First-principles data

Formula, Space group, System, Theory, Remark, Highest zone-center phonon [cm-1], experiment
rock-salt ScS, "Fm-3m, cubic", +3% biaxial strain parallel to (111), PET-OMat-S (machine-learned potential), without LO-TO splitting, 291, -
CdCl2, -, sheet, LDA, without LO-TO splitting, 242, -
PbZn4S5 (lead zinc sulfide), "I-4m2, tetragonal", -, MACE-MPA-0 (machine-learned potential), without LO-TO splitting, 295, -
Hf-Rh compound Hf2Rh, "I4/mcm, tetragonal", -, PET-OMAD-S (machine-learned potential), without LO-TO splitting, 211, -
InGa2P2As, P3m1, at 2 GPa, GFN1-xTB (tight binding), without LO-TO splitting, 353, -
GeSi3, "P-4m2, tetragonal", -, LDA, without LO-TO splitting, 497, "Si0.75Ge0.25 (diamond-type random alloy, Fd-3m): highest zone-centre phonon = 502 cm⁻¹ (film, 300 K, Raman scattering)"
In3Sn, I4/mmm, -, r²SCAN, without LO-TO splitting, 103, -
FePtPdNi, R3m, -, PET-OMat-S (machine-learned potential), without LO-TO splitting, 275, -
Ru-Sn compound RuSn2, "P42/mnm, tetragonal", -, r²SCAN, without LO-TO splitting, 256, -
In2Ga2N3As, "Cm, monoclinic", -, PET-OMAD-S (machine-learned potential), without LO-TO splitting, 549, -
Co-Zn-Al compound CoZnAl, "F-43m, cubic", -, PBEsol, without LO-TO splitting, 302, -
4H-Ge, P63/mmc, -1.2% biaxial strain in the (0001) plane, PBE, without LO-TO splitting, 287, "unstrained Ge (diamond, Fd-3m): highest zone-centre phonon = 300.7 cm⁻¹ (single crystal, 298 K, Raman scattering)"
HfZrSi2O8, "C222, orthorhombic", -0.5% strain applied along the [100] axis, PET-OMAD-S (machine-learned potential), without LO-TO splitting, 889, "unstrained HfZrSi2O8 (alloy, I41/amd): highest zone-centre phonon = 1014 cm⁻¹ (Raman spectroscopy)"
rock-salt YSe, "Fm-3m, cubic", +1.2% biaxial strain parallel to (001), LDA, without LO-TO splitting, 226, -
Ca6PBiCl6, "P4/mmm, tetragonal", -, PET-OMAD-S (machine-learned potential), without LO-TO splitting, 323, -
Ga2SbP2As, "Imm2, orthorhombic", -, PET-OMat-S (machine-learned potential), without LO-TO splitting, 359, -
GaAlP2 (gallium aluminum phosphide), "P3m1, trigonal", -1.6% strain applied along the [0001] axis, PBE, without LO-TO splitting, 430, -
Ru2GeSi, P21, +0.5% biaxial strain in the (001) plane, PBEsol, without LO-TO splitting, 424, -
hcp Ag, "P63/mmc, hexagonal", -, GFN1-xTB (tight binding), without LO-TO splitting, 161, -
CdZnTe2, P3m1, -, PBEsol, without LO-TO splitting, 175, -
Cu3Ga, Pm-3m, -, LDA, without LO-TO splitting, 244, -
V-Ni compound V2Ni, "Fm-3m, cubic", at p = 12 GPa, PET-OMat-S (machine-learned potential), without LO-TO splitting, 263, -
In-Cu compound In2Cu, "Fm-3m, cubic", -, PET-OMat-S (machine-learned potential), without LO-TO splitting, 139, -
zinc-blende BeSe, "F-43m, cubic", -, GFN1-xTB (tight binding), without LO-TO splitting, 553, "BeSe (F-43m): highest zone-centre phonon = 501 cm⁻¹ (film, Raman scattering)"